Calculated properties

Crystal	Space group	Case	Theory	Remark	Result	measured
Cu4SiCO6	C2	pressurized to 2 GPa	HSE03	-	calculated smallest direct gap 2.783 eV	-
TiZrSi2	Pmn2_1	+1.2% biaxial strain parallel to (001)	DFT-LDA	-	density of states within about 0.2 eV of the Fermi level 0.299 states/eV per atom	-
chlorargyrite (AgCl)	-	cell parameters taken from AgBr	DFT (PBEsol)	-	mean distance to the nearest neighbour 2.834 Å; mean distance from the Cl site to its 6 nearest neighbours 2.834 Å	-
PtIr2TiSi4	Pm	-	SCAN	-	density of states within about 0.2 eV of the Fermi level 0.454 states/eV per atom	-
SnGe4SeTe4	R3m	+1.2% biaxial strain parallel to (0001)	rVV10	-	lattice constant c 54.80 Å; density 5.594 g/cm³; mean distance to the nearest neighbour 2.895 Å; shortest distance from Se to its first shell of neighbours 2.885 Å; longest distance from Se to its first shell of neighbours 3.213 Å; strain normal to the (0001) plane -1.327 %	-
Na2Te	P63/mmc	at 0.5 GPa	DFT-LDA	-	volume 25.3 Å³ per atom	Na2Te (Fm-3m) at ambient pressure: volume = 32.60 Å³/atom (diffraction)
CaSrF4	R-3m	+1.5% biaxial strain parallel to (0001)	DFT (PBE)	-	lowest optical phonon at the zone centre (negative if imaginary) 114.0 cm⁻¹	-
Ti3SiO8	P2/m	-1.2% biaxial strain parallel to (001)	PET-OMat-S (machine-learned potential)	-	energy relative to the unstrained cell 3.145 meV/atom; mean in-plane stress, positive in tension -4.339 GPa	-
AlGa5P5As	Cm	-1% biaxial strain parallel to (001)	vdW-DF2	doubtful	mean electron effective mass 0.25 electron masses	-
BiSbTe3	-	free-standing 2D crystal	BLYP	doubtful	ionization potential 5.03 eV	-
Pd	Fm-3m	-3% biaxial strain in the (001) plane	MACE-MPA-0 (machine-learned potential)	-	volume 15.2 Å³ per atom	unstrained Pd (Fm-3m): volume = 14.75 Å³/atom (diffraction)
Cu2HfYSi4	P4mm	-	optB88-vdW	-	volume 16.9 Å³ per atom	-
TaN	P63/mmc	-	r2SCAN meta-GGA	-	density of states within about 0.2 eV of the Fermi level 0.219 states/eV per atom; mean Fermi velocity 5.650 10⁵ m/s	-
VTi2HfO8	Pmmm	-3% strain along [001], no Poisson relaxation	DFT (PBEsol)	-	mean distance to the nearest neighbour 1.933 Å; shortest distance from O to its first shell of neighbours 1.899 Å; longest distance from O to its first shell of neighbours 2.021 Å	-
CaCdO2	P4/mmm	-	DFT-LDA	-	lowest optical phonon at the zone centre (negative if imaginary) 132.8 cm⁻¹	-
VTaS5	Pmm2	-	DFT (PBE)	doubtful	hole mass (harmonic mean over directions) 2.189 m_e	-
Ti2PbSrO6	Pmm2	-	DFT (PBE)	doubtful	mean electron effective mass 0.93 electron masses	-
2H-BaMnO3	P63/mmc	-	DFT (PBEsol)	not the ground state	net magnetic moment 0.60 μB per atom	-
NaNbO3	R3c	-	DFT (PBEsol)	-	volume 11.9 Å³ per atom	volume = 11.93 Å³/atom (84 K, diffraction)
BiNbK2O6	Fm-3m	-	HSE06@PBE	-	calculated smallest direct gap 2.167 eV	-
PbGeCSi	R3m	at 4 GPa	revPBE	-	density of states within about 0.2 eV of the Fermi level 0.374 states/eV per atom; mean Fermi velocity 9.110 10⁵ m/s	-
PdPt3Co4	Pmmm	pressurized to 8 GPa	DFT (PBEsol)	-	volume 12.5 Å³ per atom	-
Cs3BrI2	P4/mmm	-	DFT (PBEsol)	-	static dielectric constant 8.1	-
Al2GaBAs4	P3m1	-	SevenNet-0 (machine-learned potential)	-	formation energy -0.19 eV per atom	-
awaruite (Ni3Fe)	-	-	DFT (PBEsol)	-	density 9.079 g/cm³; mean distance to the nearest neighbour 2.466 Å; lattice constant a 3.488 Å; mean distance from the Fe site to its 12 nearest neighbours 2.466 Å	a = 3.54 Å (L1_2)
Ni3Cu3Sn2	Pmm2	-	DFT (PBE)	-	volume 13.7 Å³ per atom	-
hexagonal close-packed Ru	-	-	optB86b-vdW	-	lowest optical phonon at the zone centre (negative if imaginary) 192.2 cm⁻¹	-
CrTiSr2O6	P4/mmm	-0.75% biaxial strain parallel to (001)	PET-OMat-S (machine-learned potential)	-	volume 11.9 Å³ per atom	-
ZrTi2S6	P-3m1	-	DFT-LDA	without LO-TO splitting	highest zone-center phonon frequency 376 cm⁻¹	-
NiCuSi2O6	C2/c	-	PBE+U	-	formation energy -2.34 eV per atom	-
In8P7As	Fmm2	-	DFT (PBEsol)	-	formation energy -0.20 eV per atom	-
LaSb5O12	R-3m	-1.2% biaxial strain parallel to (0001)	DFT (PBEsol)	doubtful	hole mass (harmonic mean over directions) 1.553 m_e	-